C4H12NBr (P4/nmm): theory against experiment

Volume: calculated: r2SCAN+rVV10 8.52 Å³/atom | experiment: 8.89 Å³/atom (150 K, diffraction)